Task: estimate the HSE result for Ca2AsH (space group P-3m1, No. 164).
Answer: ΔHf -0.72 eV/atom

Q: What does GGA-PBEsol give for NaNbS3 (space group R-3) (remark: without LO-TO splitting)?
A: The highest-frequency Γ mode without LO–TO splitting is 402 cm^-1.

Task: estimate the r²SCAN result for BaSnF6 (space group Fm-3m, No. 225) (-1.6% (001) biaxial strain).
Answer: theoretical minimum direct energy gap 6.915 eV

Q: What does GGA-PBEsol give for Ca2Ga3Si (space group Cm, No. 8)?
A: The bulk modulus K is 57 GPa.

Task: estimate the r²SCAN result for YAgSSe (space group R-3m, No. 166) (remark: without LO-TO splitting).
Answer: highest-frequency Γ mode without LO–TO splitting 297 cm^-1

Q: What does GGA-PBEsol give for InGa3P3Sb (space group R3m, No. 160) (+1% (0001) biaxial strain)?
A: The volume is 23.8 Å³ per atom.

Task: estimate the MACE-MPA-0 (machine-learned potential) result for Zr4AuInN2 (space group P-6m2, No. 187).
Answer: ΔHf -1.09 eV/atom

Q: What does MS1 give for ZrTa3O6 (space group R-3, No. 148)?
A: The volume is 14.1 Å³ per atom.

Q: What does GGA-PBEsol give for CuCdSn2Sb4 (space group I-4, No. 82)?
A: The frequency of the lowest Γ-point optical mode (negative values denote imaginary frequencies) is 40.55 cm^-1.

Q: What does PET-MAD-S 1.6 (machine-learned potential) give for kesterite Ag2ZnGeS4 (space group I-4) (on the lattice of Ag2ZnSiS4) (remark: without LO-TO splitting)?
A: The highest-frequency Γ mode without LO–TO splitting is 373 cm^-1.

Q: What does HSE06+D3(BJ) give for SbAsO2F2 (space group P1)?
A: The highest Γ-point phonon frequency of the simulation cell is 798.1 cm^-1.

Q: What does LDA give for HfInSeS (space group R3m, No. 160) (remark: doubtful: it includes the strain energy of another functional's geometry)?
A: The ΔHf is -1.09 eV/atom.

Task: estimate the vdW-DF2 result for CaMg2CdO4 (space group Cmmm, No. 65) ((001) in-plane biaxial strain of +3%, no out-of-plane cell relaxation).
Answer: E(ε) − E(0) 19.47 meV atom⁻¹ and mean in-plane normal stress in the tension-positive convention 7.670 GPa

Q: What does vdW-DF3-opt1 give for Zr4CN3 (space group Amm2)?
A: The volume is 12.5 Å³ per atom.

Q: What does r²SCAN+D3(BJ) give for TiSnS4 (space group P3m1, No. 156) (-2% (0001) biaxial strain)?
A: The a-axis length is 3.473 Å, the unit cell dimension c is 11.88 Å, the crystallographic density Dx is 3.944 g/cm3, the mean nearest-neighbour (NN) spacing is 2.476 Å, the min. S–1NN distance is 2.431 Å and the maximum first-shell bond length around sulfur is 2.520 Å.

Task: estimate the HSE06+D3(BJ) result for As2Se3 (space group C2/m, No. 12) (uniaxial strain ε = -1.5% along [100]).
Answer: theoretical E_gap 0.87 eV
Measurements on unstrained As2Se3 (P21/c) find a band gap of 1.99 eV (single crystal, 10 K, electroabsorption).

Q: What does r²SCAN+D3(BJ) give for GaAlBAs3 (space group P3m1, No. 156) (at 10 gigapascals)?
A: The theoretical minimum direct energy gap is 0.854 eV.

Q: What does GGA-PBEsol give for LaRhZnGe2 (space group I-4m2, No. 119)?
A: The elastic constant C33 is 170.2 GPa, the elastic constant C44 is 50.22 GPa, the intraband plasma frequency ωp (isotropic average) is 3.536 eV, the basal-plane Drude plasma energy ħω_p is 3.311 eV, the ħω_p,c is 3.949 eV and the orientation-averaged ρλ product is 17.78 10⁻¹⁶ Ω m².

Q: What does GFN1-xTB (tight binding) give for B3N2P (space group I-4m2, No. 119) (under uniaxial strain of -2.4% in the [110] direction, other dimensions fixed)?
A: The E(ε) − E(0) is 7.363 meV atom⁻¹ and the σ (uniaxial, tension positive) is -12.76 GPa.

Task: estimate the r²SCAN+rVV10 result for Nb6Cr (space group C2/m) (-0.5% uniaxial strain along [100]).
Answer: DOS within ~0.2 eV of EF 1.192 states/eV per atom, E(ε) − E(0) 0.095 meV atom⁻¹ and σ (uniaxial, tension positive) -0.442 GPa

Task: estimate the SOGGA11-X result for zinc-blende SiGe (-1% (110) biaxial strain).
Answer: theoretical E_gap 2.63 eV
In experiments on Si0.5Ge0.5 (alloy, amorphous), the optical gap is 1.43 eV (film, hydrogenated a-Si,Ge:H, about 50 at.% Ge, magnetron sputtered, Tauc plot).

Q: What does r²SCAN+D3(BJ)-ATM give for LaTi2TaO8 (space group I-4m2, No. 119) (remark: doubtful: it includes the strain energy of another functional's geometry)?
A: The ΔHf is -3.23 eV/atom.

Task: estimate the B3LYP result for chalcopyrite ZnSnP2 (space group I-42d).
Answer: volume 23.8 Å³ per atom

Task: estimate the GGA-PBEsol result for Hf3SnO8 (space group P2, No. 3).
Answer: volume 12.1 Å³ per atom